Calculated properties

DFT-LDA run on MgZn2O3 [Imm2] (remark: doubtful: it includes the strain energy of another functional's geometry) finished: formation energy = -2.07 eV/atom
DFT (PBE) run on spinel cadmium gallate finished: electron effective mass = 0.18 m0
HSE06@PBE run on ordered SnZr0.5Hf0.5O3 [Pmm2] finished: calculated smallest direct gap = 2.824 eV
DFT (PBE) run on RuCu [C2/m] finished: density of states within about 0.2 eV of the Fermi energy = 0.851 states/eV per atom, Fermi velocity averaged over the Fermi surface = 3.251 10⁵ m/s
DFT (PBEsol) run on platinum dibismuthide [P31m], biaxially strained by -4.5% in the (0001) plane finished: calculated VBM–CBM gap = 0.00 eV [expt.: unstrained PtBi2 (trigonal layered, P31m): band gap 0 eV (metallic, no gap)]
r2SCAN+rVV10 run on Na2Nb4O11 [C2/m] finished: average volume per atom = 14.3 A^3/atom [expt.: Na2Nb4O11 (C2/c): volume 12.01 Å³/atom (diffraction)]
PBE+D3(BJ) run on gold(I) bromide [P42/ncm], (001) in-plane biaxial strain of +2.4%, no out-of-plane cell relaxation finished: lowest q = 0 optical phonon frequency ν_opt (minus sign if imaginary) = 19.17 cm⁻¹, orientationally averaged electronic relative permittivity ε_r,∞ = 5.681, polarization-averaged long-wavelength refractive index = 2.384
PBE+D3(BJ) run on WMo2ReS8 [Cm], -3% uniaxial deformation along [010] finished: average volume per atom = 16.9 A^3/atom
DFT-LDA run on 1T-titanium disulfide finished: average volume per atom = 17.2 A^3/atom [expt.: volume 19.14 Å³/atom (diffraction)]
DFT (r2SCAN) run on cesium silver antimony bromide double perovskite, biaxially strained by -3% in the (001) plane finished: mass density = 4.736 g/cc, average distance from each atom to its closest neighbor = 2.955 Å, shortest Ag–neighbor distance in the first coordination shell = 2.693 Å, maximum first-shell bond length around silver = 2.944 Å, strain perpendicular to the (001) plane = 2.538 %
CHGNet 0.3.0 (machine-learned potential) run on Ba2BiSbO6 [P4/mmm] finished: elastic constant C44 = 17.90 GPa, VRH Poisson's ratio = 0.373, v_L (polycrystal) = 4.998 km/s, transverse wave speed c_T in a polycrystalline solid = 2.246 km/s, Debye characteristic temperature from elastic data = 295.3 K
DFT (PBEsol) run on InScAl4N6 [Cm] finished: calculated smallest direct gap = 2.594 eV
SevenNet-0 (machine-learned potential) run on Rb2Pt3S4 [Fmmm] finished: formation energy = -0.73 eV/atom
HSE06@PBE run on ordered BaHf0.5Zr0.5O3 [Fm-3m], under an applied pressure of 6 GPa finished: calculated VBM–CBM gap = 5.21 eV
DFT (PBEsol) run on BiSb3S6, free-standing 2D crystal, at the lattice parameters of BiSb3Se6 finished: average distance from each atom to its closest neighbor = 2.617 Å, z_max − z_min of the atomic positions = 6.314 Å, mean distance between the S site and its first-shell neighbors = 2.810 Å
DFT (PBEsol) run on NaSrTa2O6 [Cmmm], biaxially strained by -2% in the (001) plane finished: density of states within about 0.2 eV of the Fermi energy = 0.169 states/eV per atom, E_strain = 9.118 meV atom⁻¹, mean in-plane stress σ_∥ (positive = tensile) = -5.984 GPa